DFT results

RhRb3H6 (Fm-3m, #225)
functional: hybrid DFT (HSE06)
theoretical smallest direct gap: 4.532 eV

(101)-oriented scheelite lutetium orthovanadate surface, 4.5 Å thick film
functional: HSE12s
theoretical smallest direct gap: 5.640 eV
experiment: bulk LuVO4 (I41/amd): band gap = 3.87 eV (luminescence excitation spectra)

YHBrI (R3m, #160), sheet, 3-layer stack
functional: TASK
theoretical smallest direct gap: 4.035 eV

(110)-oriented Ca3SrGe2 surface (Pmc21, #26), 8.5 Å thick film
functional: hybrid DFT (HSE06)
theoretical smallest direct gap: 0.424 eV